Computed values

Gd2SCl4 in C2/c
functional: r2SCAN
stiffness matrix element C11: 62.7 GPa
stiffness matrix element C12: 34.2 GPa
stiffness matrix element C13: 40.8 GPa
stiffness matrix element C22: 77.2 GPa
stiffness matrix element C23: 45.3 GPa
stiffness matrix element C33: 95.1 GPa

GeRuS in Pmn21
functional: r2SCAN
theoretical minimum vertical gap between the valence and conduction bands: 1.01 eV

plumboselite (Pb₃O₅Se)
functional: r2SCAN+rVV10
formation energy: -1.23 eV atom⁻¹

WTl₂Cl₆ in I4/mmm
functional: r2SCAN+U+rVV10
maximum sphere-projected spin moment: 1.24 μ_B

MnCu₂O₄ in Fdd2
functional: r2SCAN+U
⟨μ_spin(Mn)⟩ including induced moments: 4 μ_B

RhLaCa₂ in Cmcm
functional: r2SCAN
average Bader charge of Ca: 1.06 e
average Bader charge of La: 0.35 e
average Bader charge of Rh: -2.47 e

alpha-strontium metatantalate
functional: HSE06
theoretical band-gap energy: 4.86 eV
experiment: band gap = 4.4 eV (powder, diffuse-reflection absorption spectroscopy)

BaCuS₂O₈ in P1̄
functional: r2SCAN+U
average Bader charge of Ba: 1.72 e
average Bader charge of Cu: 1.41 e
average Bader charge of S: 4.06 e
average Bader charge of O: -1.41 e